{"formula": "Ca2ScTaO6", "sg": "I4/m", "xc": "r2SCAN meta-GGA", "remark": "doubtful", "hole mass (harmonic mean over directions) [m_e]": 0.835}
{"formula": "SbNbO4", "sg": "Pna2_1", "case": "+1% equibiaxial strain in (001)", "xc": "MACE-MPA-0 (machine-learned potential)", "remark": "doubtful", "energy relative to the unstrained cell [meV/atom]": 1.205, "mean in-plane stress, positive in tension [GPa]": 1.425}
{"formula": "PdCo", "sg": "R-3m", "case": "under biaxial strain of -2.25% in the (0001) plane, other dimensions fixed", "xc": "r2SCAN meta-GGA", "remark": "not the ground state", "computed band gap [eV]": 0.0, "experiment": "unstrained Pd0.5Co0.5 (alloy): band gap 0 eV (metallic, no gap)"}
{"formula": "ordered GaSe0.75S0.25", "sg": "P3m1", "xc": "PBEsol+D3", "formation energy [eV/atom]": -0.6}
{"formula": "ordered Hf0.75Zr0.25O2", "sg": "I-42m", "case": "-3% [001] uniaxial strain, lateral dimensions fixed", "xc": "PW91", "mean electron effective mass [m_e]": 0.76}
{"formula": "AgBP2S6", "case": "sheet, biaxial strain ε_∥ = -1.5%", "xc": "DFT (PBEsol)", "remark": "doubtful", "mean electron effective mass [m_e]": 0.69}
{"formula": "LaCeCu2Sn2", "sg": "P-3m1", "case": "+3% biaxial strain in the (11-20) plane, other dimensions held", "xc": "DFT (PBE)", "net magnetic moment [μB/atom]": 0.2}
{"formula": "rock-salt erbium monosulfide", "case": "under uniaxial strain of +2.4% in the [001] direction", "xc": "WC", "remark": "not the ground state", "net magnetic moment [μB/atom]": 1.1}
{"formula": "MgO", "sg": "Pm-3n", "xc": "SevenNet-l3i5 (machine-learned potential)", "volume [Å³/atom]": 15, "experiment": "MgO (Fm-3m): volume 9.35 Å³/atom (300 K, diffraction)"}
{"formula": "Mo3Ni3Ge2Si", "sg": "P-6", "xc": "PET-OMat-S (machine-learned potential)", "volume [Å³/atom]": 13}
{"formula": "BaSrHf2O6", "sg": "P4/mmm", "case": "+3% equibiaxial strain in (001)", "xc": "r²SCAN+rVV10", "computed band gap [eV]": 4.0}
{"formula": "InGa2AlO6", "sg": "R3", "xc": "SevenNet-0 (machine-learned potential)", "elastic constant C44 [GPa]": 60.34, "Poisson's ratio (Hill average)": 0.324, "longitudinal speed of sound in a polycrystal [km/s]": 6.843, "transverse speed of sound in a polycrystal [km/s]": 3.492, "elastic Debye temperature [K]": 532.1}
{"formula": "ScAlO3", "sg": "R-3c", "case": "at 10 GPa", "xc": "AM05", "computed band gap [eV]": 4.0}
{"formula": "ordered Hg0.5Zn0.5S", "sg": "P6_3mc", "xc": "PET-OMat-S (machine-learned potential)", "volume [Å³/atom]": 23}
{"formula": "ordered ZnS0.5Te0.5", "sg": "P3m1", "xc": "Stillinger-Weber (force field)", "remark": "without LO-TO splitting", "highest zone-center phonon frequency [cm-1]": 419}
{"formula": "Co4B3", "sg": "C2/c", "xc": "PET-OMat-S (machine-learned potential)", "shear modulus (Hill average) [GPa]": 96.31, "Young's modulus (Hill average) [GPa]": 257.2, "Poisson's ratio (Hill average)": 0.335, "longitudinal speed of sound in a polycrystal [km/s]": 7.109, "transverse speed of sound in a polycrystal [km/s]": 3.539, "elastic Debye temperature [K]": 584.6}
{"formula": "Sc2ZnSnO6", "sg": "P-6m2", "case": "at 8 GPa", "xc": "DFT (PBEsol)", "change in volume [%]": -4.303}
{"formula": "HfNbSe4", "case": "sheet, same cell size and shape as HfVSe4", "xc": "DFT (PBEsol)", "computed band gap [eV]": 0.0}
{"formula": "Sr2SnTiO6", "sg": "Fm-3m", "case": "under uniaxial strain of +2.4% in the [110] direction", "xc": "DFT (PBEsol)", "computed band gap [eV]": 3.1}
{"formula": "Ca2ZrPbO6", "sg": "P4/mmm", "xc": "DFT-LDA", "mean electron effective mass [m_e]": 0.33}
{"formula": "Ag2CuSn", "sg": "P3m1", "case": "at 2.5 GPa", "xc": "r2SCAN meta-GGA", "change in volume [%]": -2.750}
{"formula": "BaTi3O6", "sg": "P4/mmm", "xc": "DFT (PBEsol)", "remark": "doubtful", "largest spin moment on one atom [μB]": 0.969}
{"formula": "sulvanite-type copper tantalum selenide", "case": "+2.4% [111] uniaxial strain, lateral dimensions fixed", "xc": "PBE0", "computed smallest direct gap [eV]": 3.745}
{"formula": "Mg2Zn2S3Se", "sg": "P3m1", "case": "on the lattice of Cd2Zn2S3Se", "xc": "DFT (PBEsol)", "shear modulus (Hill average) [GPa]": 23.52, "Young's modulus (Hill average) [GPa]": 61.24, "elastic constant C11 [GPa]": 86.52, "elastic constant C12 [GPa]": 38.06, "elastic constant C13 [GPa]": 29.08}
{"formula": "Y2InGaSe6", "sg": "P-6m2", "xc": "MACE-MPA-0+D3(BJ) (machine-learned potential)", "shear modulus (Hill average) [GPa]": 11.75, "Young's modulus (Hill average) [GPa]": 33.11, "elastic constant C11 [GPa]": 74.14, "elastic constant C12 [GPa]": 64.97, "elastic constant C13 [GPa]": 47.83, "elastic constant C33 [GPa]": 78.56}
{"formula": "ordered W0.75Mo0.25Te2", "sg": "Pm", "case": "+1% equibiaxial strain in (001)", "xc": "DFT (PBEsol)", "computed band gap [eV]": 0.0}
{"formula": "cesium sodium gadolinium chloride double perovskite", "xc": "PBE+U", "volume [Å³/atom]": 33}
{"formula": "Mg3Cd3S5Se", "sg": "P3m1", "xc": "DFT (PBE)", "computed band gap [eV]": 1.6}
{"formula": "Nb3ZrO8", "sg": "Cmmm", "case": "+3.6% equibiaxial strain in (010)", "xc": "SevenNet-l3i5 (machine-learned potential)", "volume [Å³/atom]": 11}
{"formula": "NbN", "sg": "Fm-3m", "xc": "SevenNet-0 (machine-learned potential)", "volume [Å³/atom]": 11, "experiment": "volume 10.50 Å³/atom (diffraction)"}
{"formula": "GaB3N2P2", "sg": "Pmm2", "case": "at 8 GPa", "xc": "rVV10", "longest distance from P to its first shell of neighbours [Å]": 2.040, "change in volume [%]": -14.36}
{"formula": "1T-tantalum diselenide", "xc": "rev-vdW-DF2", "remark": "doubtful: it includes the strain energy of another functional's geometry", "formation energy [eV/atom]": -0.8}